Crystal, Symmetry, System, Method, Remark, Result, lab value
pyrite platinum pernitride, -, ε_biax = -1.6% in the (001) plane, DFT-LDA, doubtful, direction-averaged hole mass m_h (harmonic mean) 0.268 m₀, -
Cd3Sn2SeTe4, #8, -, PET-MAD-S 1.6 (machine-learned potential), -, bulk modulus K 26 GPa, -
W2NbS6, #8, -, r2SCAN+rVV10, -, S-site bond length averaged over the 3 nearest neighbours 2.426 Å, -
M-fergusonite lutetium niobate, -, "ε_[010] = +1%, uniaxial", r2SCAN meta-GGA, -, average electron effective mass 1.80 m₀, -
NbFeBiSrO6, #146, -, DFT (PBEsol), -, highest spin moment of any atom 3.480 μB, -
alpha-sodium carbonate, -, ε_biax = -0.5% in the (0001) plane, DFT (PBEsol), -, computed E_g^dir 3.196 eV, -
ordered NaLiSe0.5Te0.5, #99, -, SevenNet-0 (machine-learned potential), -, C44 12.68 GPa; Poisson's ratio (Voigt–Reuss–Hill average) 0.264; polycrystalline P-wave velocity 3.569 km s⁻¹; v_t (polycrystal) 2.022 km s⁻¹; Debye temperature from elastic constants 236.2 K, -
TaCrV8, #12, -, DFT (PBEsol), -, Debye temperature from elastic constants 336.2 K, -
Pb3MoO6, C2/m, -1% biaxial strain in the (001) plane, PET-MAD-S 1.6 (machine-learned potential), -, E_strained − E_unstrained 1.209 meV per atom; average in-plane stress (tensile positive) -1.297 GPa, -
RuYO3, #62, -, r2SCAN meta-GGA, -, density of states within about 0.4 eV of the Fermi energy 0.365 states/eV per atom; spin polarization around the Fermi energy -74.20 %; highest spin moment of any atom 0.773 μB, "ordered moment = 0.33 μB (for Ru, 1.7 K, neutron powder diffraction)"
ordered Cs0.5Rb0.5BaP, #115, -, AM05, without LO-TO splitting, highest optical phonon frequency at Γ 202 cm^-1, -
MoV2Se6, #187, -, TASK, -, magnetic moment 0.22 μ_B/atom, -
Nb2NiSe6, #12, -, rVV10, -, density 5.896 g cm⁻³; nearest-neighbor distance averaged over all atoms 2.491 Å; length of lattice vector a 12.68 Å; lattice parameter b 3.433 Å; unit-cell edge length c 10.57 Å; conventional unit-cell parameter β 118.4 °, -
Be2Zn5S7, R3m, -, r2SCAN+rVV10, -, formation energy per atom -1.06 eV per atom, -
V5Te2, I4/mmm, -, rVV10, -, formation energy per atom -0.06 eV per atom, -
PtNi3Rh4Ge4, #215, under 6 GPa pressure, vdW-DF-cx, -, computed E_g 0.00 eV, -